Calculated properties

KNiCl3 (P63/mmc); r2SCAN+U; volume 24.1 Å^3/atom [measured: KNiCl3 (P63cm): volume = 23.80 Å³/atom (diffraction)]
tetragonal LuHfSn4 (I4_1md, No. 109); r2SCAN; volume 23.8 Å^3/atom
monoclinic NaErCl4 (P2/c, No. 13); r2SCAN; volume 26.9 Å^3/atom
spinel CdCr2S4 (Fd-3m); r2SCAN+rVV10; volume 19.2 Å^3/atom [measured: volume = 19.05 Å³/atom (diffraction)]
manganese(II) titanate-II; PBE+U; volume 11.2 Å^3/atom [measured: MnTiO3 (R-3): volume = 10.89 Å³/atom (diffraction)]
trigonal Th3Cu4Sn2 (P-3m1, No. 164); r2SCAN; volume 22.2 Å^3/atom
orthorhombic Sc3In (Pmmn, No. 59); r2SCAN; volume 23.2 Å^3/atom [measured: Sc3In (P63/mmc): volume = 23.13 Å³/atom (diffraction)]
triclinic Ba5La3As6 (P1, No. 1), spin-restricted; r2SCAN; volume 32.7 Å^3/atom